First-principles data

Q: What does PET-OMAD-S (machine-learned potential) give for TaSiC2 [No. 186]?
A: The elastic stiffness coefficient c44 is 54.79 GPa and the highest Gamma-point phonon wavenumber of the calculated cell is 744.3 cm^-1.

Q: What does PET-OMat-S (machine-learned potential) give for CrHfN2 [No. 164]?
A: The elastic stiffness coefficient c44 is 116.7 GPa, the highest Gamma-point phonon wavenumber of the calculated cell is 515.9 cm^-1, the Poisson's ratio (Hill) is 0.267, the vL (polycrystal) is 6.205 km/s, the polycrystalline transverse sound velocity is 3.497 km/s and the Debye temperature from elastic constants is 525.9 K.

Q: What does PET-OMat-S (machine-learned potential) give for AgNiPdSn [P3m1]?
A: The elastic stiffness coefficient c44 is 17.83 GPa and the highest Gamma-point phonon wavenumber of the calculated cell is 249.1 cm^-1.

Q: What does PET-OMat-S (machine-learned potential) give for Ag2SrEuAs2 [No. 164]?
A: The elastic stiffness coefficient c44 is 26.21 GPa, the Poisson's ratio (Hill) is 0.262, the vL (polycrystal) is 3.614 km/s, the polycrystalline transverse sound velocity is 2.053 km/s and the Debye temperature from elastic constants is 233.0 K.

Task: estimate the PET-MAD-S 1.6 (machine-learned potential) result for BaAgBi [P63/mmc].
Answer: elastic stiffness coefficient c44 22.34 GPa, Poisson's ratio (Hill) 0.229, vL (polycrystal) 3.049 km/s, polycrystalline transverse sound velocity 1.807 km/s and Debye temperature from elastic constants 185.1 K
Experimentally, BaAgBi (P63/mmc) has a Debye temperature of 173 K (single crystal, calorimetric, low-temperature Cp/T fit with T^3 and T^5 terms).

Task: estimate the SevenNet-0 (machine-learned potential) result for AlLuYLaO6 [No. 146] (superlattice with 1/1 periodicity).
Answer: elastic stiffness coefficient c44 57.32 GPa, highest Gamma-point phonon wavenumber of the calculated cell 606.0 cm^-1, Poisson's ratio (Hill) 0.328, vL (polycrystal) 5.854 km/s, polycrystalline transverse sound velocity 2.960 km/s and Debye temperature from elastic constants 413.9 K

Q: What does PET-OMat-S (machine-learned potential) give for SnCsClI2 [No. 123]?
A: The elastic stiffness coefficient c44 is 5.43 GPa, the Poisson's ratio (Hill) is 0.303, the vL (polycrystal) is 2.681 km/s, the polycrystalline transverse sound velocity is 1.426 km/s and the Debye temperature from elastic constants is 133.4 K.

Q: What does optB88-vdW give for WS2 [P63/mmc]?
A: The elastic stiffness coefficient c44 is 14.07 GPa and the Poisson's ratio (Hill) is 0.227.

Q: What does MACE-MPA-0 (machine-learned potential) give for Zr3CN [R32]?
A: The elastic stiffness coefficient c44 is 88.39 GPa.

Task: estimate the PET-MAD-S 1.6+D3(BJ) (machine-learned potential) result for In2PSb [No. 115].
Answer: elastic stiffness coefficient c44 32.04 GPa, highest Gamma-point phonon wavenumber of the calculated cell 286.6 cm^-1, Poisson's ratio (Hill) 0.307, Vickers hardness (empirical model) 3.642 GPa, vL (polycrystal) 4.017 km/s and polycrystalline transverse sound velocity 2.120 km/s

Q: What does MACE-MPA-0 (machine-learned potential) give for Ni3CuFeY [No. 187]?
A: The elastic stiffness coefficient c44 is 61.01 GPa, the highest Gamma-point phonon wavenumber of the calculated cell is 272.2 cm^-1, the Poisson's ratio (Hill) is 0.304, the vL (polycrystal) is 5.552 km/s, the polycrystalline transverse sound velocity is 2.946 km/s and the Debye temperature from elastic constants is 404.3 K.

Q: What does MACE-MPA-0 (machine-learned potential) give for CdHgZn2Te4 [P3m1] (1 + 1 superlattice)?
A: The elastic stiffness coefficient c44 is 13.37 GPa.

Task: estimate the PET-OMat-S (machine-learned potential) result for Ni3Co3Fe2 [No. 115].
Answer: elastic stiffness coefficient c44 138.0 GPa

Task: estimate the PET-OMat-S (machine-learned potential) result for Sn2Pb2TeSSe2 [No. 123] (superlattice with 1/1 periodicity).
Answer: elastic stiffness coefficient c44 11.84 GPa, Poisson's ratio (Hill) 0.296, vL (polycrystal) 3.324 km/s, polycrystalline transverse sound velocity 1.789 km/s and Debye temperature from elastic constants 192.2 K

Q: What does PET-OMat-S (machine-learned potential) give for FeMnPb4Se4Te2 [No. 156] (superlattice with 1/1 periodicity)?
A: The elastic stiffness coefficient c44 is 28.63 GPa.

Task: estimate the PET-OMat-S (machine-learned potential) result for TlScS2 [No. 166].
Answer: elastic stiffness coefficient c44 26.96 GPa, highest Gamma-point phonon wavenumber of the calculated cell 298.1 cm^-1, Poisson's ratio (Hill) 0.265, vL (polycrystal) 4.030 km/s, polycrystalline transverse sound velocity 2.280 km/s and Debye temperature from elastic constants 263.2 K

Q: What does MACE-MPA-0 (machine-learned potential) give for Hg4Se2TeS [No. 156] (superlattice with 1/1 periodicity)?
A: The elastic stiffness coefficient c44 is 11.79 GPa.

Q: What does GFN1-xTB (tight binding) give for GeSi2 [No. 141]?
A: The elastic stiffness coefficient c44 is 49.98 GPa, the Poisson's ratio (Hill) is 0.277, the Vickers hardness (empirical model) is 6.200 GPa, the vL (polycrystal) is 6.523 km/s, the polycrystalline transverse sound velocity is 3.624 km/s and the Debye temperature from elastic constants is 423.8 K.

Q: What does PET-OMat-S (machine-learned potential) give for In6N2P2SbAs [No. 156] (superlattice with 1/1 periodicity)?
A: The elastic stiffness coefficient c44 is 20.68 GPa.

Q: What does MACE-MPA-0 (machine-learned potential) give for NbTaCN [No. 156]?
A: The elastic stiffness coefficient c44 is 61.25 GPa, the Poisson's ratio (Hill) is 0.334, the vL (polycrystal) is 6.258 km/s, the polycrystalline transverse sound velocity is 3.121 km/s and the Debye temperature from elastic constants is 464.5 K.

Q: What does DFT (LDA) give for HgCd3Se2Te2 [No. 156] (remark: doubtful)?
A: The elastic stiffness coefficient c44 is 12.19 GPa, the Poisson's ratio (Hill) is 0.380, the vL (polycrystal) is 3.219 km/s, the polycrystalline transverse sound velocity is 1.417 km/s and the Debye temperature from elastic constants is 152.2 K.

Task: estimate the PET-MAD-S 1.6 (machine-learned potential) result for TiAg4Se4 [No. 121].
Answer: elastic stiffness coefficient c44 7.54 GPa and highest Gamma-point phonon wavenumber of the calculated cell 284.9 cm^-1

Task: estimate the GFN1-xTB (tight binding) result for PbSnSi2Ge4 [No. 156] (superlattice with 1/1 periodicity).
Answer: elastic stiffness coefficient c44 17.75 GPa

Task: estimate the PBE+D3(BJ) result for 2H-WSe2 [P63/mmc].
Answer: elastic stiffness coefficient c44 23.45 GPa and Poisson's ratio (Hill) 0.191
In the lab, WSe2 (2H, P63/mmc) shows a C44 of 18.6 GPa (few layers, 300 K, Raman spectroscopy with linear chain analysis).

Task: estimate the Stillinger-Weber (force field) result for Zn2Cd2Se2TeS [No. 156] (superlattice with 1/1 periodicity).
Answer: elastic stiffness coefficient c44 28.82 GPa, Poisson's ratio (Hill) 0.292, vL (polycrystal) 4.511 km/s, polycrystalline transverse sound velocity 2.446 km/s and Debye temperature from elastic constants 275.2 K

Task: estimate the PET-OMAD-S (machine-learned potential) result for CsLuScCAs [P4mm] (1 + 1 superlattice).
Answer: elastic stiffness coefficient c44 1.87 GPa and Poisson's ratio (Hill) 0.356

Task: estimate the rev-vdW-DF2 result for MoWS4 [No. 187].
Answer: elastic stiffness coefficient c44 16.20 GPa and Poisson's ratio (Hill) 0.218

Q: What does MACE-MPA-0 (machine-learned potential) give for Hg2SeS [P3m1]?
A: The elastic stiffness coefficient c44 is 10.98 GPa and the highest Gamma-point phonon wavenumber of the calculated cell is 219.3 cm^-1.

Task: estimate the Stillinger-Weber (force field) result for Zn3CdSeSTe2 [No. 156] (superlattice with 1/1 periodicity).
Answer: elastic stiffness coefficient c44 27.15 GPa, highest Gamma-point phonon wavenumber of the calculated cell 404.6 cm^-1, Poisson's ratio (Hill) 0.318, vL (polycrystal) 4.605 km/s, polycrystalline transverse sound velocity 2.380 km/s and Debye temperature from elastic constants 268.2 K

Task: estimate the SevenNet-l3i5 (machine-learned potential) result for PdPtTe2Se2 [P3m1] (1 + 1 superlattice) (remark: doubtful: it relaxed to a cell whose proportions differ from the given one's by over 8%).
Answer: elastic stiffness coefficient c44 11.65 GPa, Poisson's ratio (Hill) 0.331, vL (polycrystal) 2.403 km/s, polycrystalline transverse sound velocity 1.209 km/s and Debye temperature from elastic constants 139.5 K

Q: What does SevenNet-l3i5 (machine-learned potential) give for Hf2SiGeO8 [No. 82]?
A: The elastic stiffness coefficient c44 is 72.48 GPa, the highest Gamma-point phonon wavenumber of the calculated cell is 813.5 cm^-1, the Poisson's ratio (Hill) is 0.324, the vL (polycrystal) is 6.602 km/s, the polycrystalline transverse sound velocity is 3.370 km/s and the Debye temperature from elastic constants is 518.1 K.

Q: What does PBE+D3(BJ) give for TiZrS4 [No. 164]?
A: The elastic stiffness coefficient c44 is 15.69 GPa and the Poisson's ratio (Hill) is 0.197.